{"compound": "tetragonal Cd2 Pb2 S5 Sn1", "space_group": "I4mm", "system": "+0.5% biaxial strain in the (110) plane", "method": "HSE06 hybrid DFT", "theoretical energy gap [eV]": 0.7}
{"compound": "Ti4N3", "space_group": "I4/mmm", "system": "at 10 GPa", "method": "LAK", "D(E) averaged from about 0.2 eV below to about 0.2 eV above E_F [states/eV per atom]": 0.514}
{"compound": "tetragonal Ga1 In2 Zr3", "space_group": "P4/mmm", "system": "-1.5% uniaxial strain along [100]", "method": "HSE06 hybrid DFT", "theoretical energy gap [eV]": 0.0}
{"compound": "monoclinic Ba1 Cd4 O6 Sr1", "space_group": "C2/m", "method": "GW (G0W0 from HSE06)", "theoretical minimum direct band gap [eV]": 2.396}
{"compound": "Fe2Co3Ga", "space_group": "C2/m", "method": "DFT (PBEsol)", "a [Å]": 8.357, "b lattice parameter [Å]": 3.880, "c-axis length [Å]": 4.849, "ρ [g cm⁻³]": 8.898, "average distance from each atom to its closest neighbor [Å]": 2.411, "angle β between the conventional lattice vectors a and c [deg]": 121.8}
{"compound": "TiWRu3Co2Ni", "space_group": "I212121", "system": "at 2 GPa", "method": "r2SCAN meta-GGA", "volume [Å^3/atom]": 13}
{"compound": "hexagonal Ge3 Y5", "space_group": "P6₃/mcm", "system": "at 1.5 GPa", "method": "DFT (PBEsol)", "theoretical energy gap [eV]": 0.0, "experiment": "Ge3 Y5 (P63/mcm) at ambient pressure: band gap 0 eV (metallic, no gap)"}
{"compound": "cubic Ge1 Ni7", "space_group": "Fm-3m", "method": "DFT (PBEsol)", "formation energy from the elements [eV per atom]": -0.1}
{"compound": "tetragonal La1 N2 O1 Ta1", "space_group": "P4mm", "method": "BEEF-vdW", "B_0 [GPa]": 144}
{"compound": "orthorhombic Co1 Ni4 Pd1 Pt2 Si4", "space_group": "Amm2", "system": "-0.5% biaxial strain in the (001) plane", "method": "HSE06 hybrid DFT", "volume [Å^3/atom]": 12}
{"compound": "FeIn2S4", "space_group": "I-4", "method": "DFT-LDA", "magnetization M [μB/atom]": 0.6}
{"compound": "monoclinic Cs2 Te5", "space_group": "C2/m", "method": "PET-MAD-S 1.6 (machine-learned potential)", "lowest optical phonon frequency at Γ (imaginary shown as negative) [cm-1]": 35.79}
{"compound": "Sc4CSb2", "space_group": "I4/mmm", "method": "PET-OMat-S (machine-learned potential)", "B_0 [GPa]": 78}
{"compound": "LiAsO2", "space_group": "P4/nmm", "method": "TPSS", "electron effective mass m* [m_e]": 0.27}
{"compound": "La4Zn2Ga", "space_group": "R-3m", "method": "HSE06 hybrid DFT", "remark": "without LO-TO splitting", "ω_max(Γ) [cm-1]": 127}
{"compound": "BaAgN", "space_group": "C2/c", "system": "-1.2% uniaxial strain along [010]", "method": "HSE06 hybrid DFT", "theoretical energy gap [eV]": 1.2}
{"compound": "trigonal Pt1 S3 Sn1 Te1", "space_group": "P3m1", "system": "-1.6% uniaxial strain along [11-20]", "method": "r2SCAN+rVV10", "a [Å]": 3.689, "c-axis length [Å]": 11.78, "ρ [g cm⁻³]": 6.503, "average distance from each atom to its closest neighbor [Å]": 2.544, "minimum first-shell distance around Pt [Å]": 2.413, "distance from platinum to the furthest atom in its first coordination sphere [Å]": 2.432}
{"compound": "hexagonal N (nitrogen)", "space_group": "P6₃/mmc", "system": "at 1 GPa", "method": "DD-PBE0", "theoretical minimum direct band gap [eV]": 13.64, "median optical transition energy [eV]": 18.86, "experiment": "N2 (Pa-3): optical gap 8.5 eV (film, 6 K, VUV absorption)"}
{"compound": "Sc4PAsBi2", "space_group": "P2/m", "system": "-3% biaxial strain in the (010) plane, other dimensions held", "method": "HSE06 hybrid DFT", "theoretical energy gap [eV]": 0.0}
{"compound": "cubic N2 Si1", "space_group": "Pa-3", "system": "+2.4% biaxial strain in the (001) plane", "method": "SCAN+rVV10", "volume [Å^3/atom]": 8}
{"compound": "monoclinic Co1 Ni2 Pd1 Si4", "space_group": "Pm", "method": "r2SCAN meta-GGA", "volume [Å^3/atom]": 13}
{"compound": "MgCdTe2", "space_group": "P-4m2", "method": "r2SCAN meta-GGA", "volume [Å^3/atom]": 34}
{"compound": "tetragonal Fe3 Mn1 Ni3 Pt1", "space_group": "P-4m2", "method": "TASK", "theoretical energy gap [eV]": 0.0}
{"compound": "tetragonal Ni1 Si2 Zn1 Zr1", "space_group": "I-4m2", "method": "TM", "formation energy from the elements [eV per atom]": -0.7}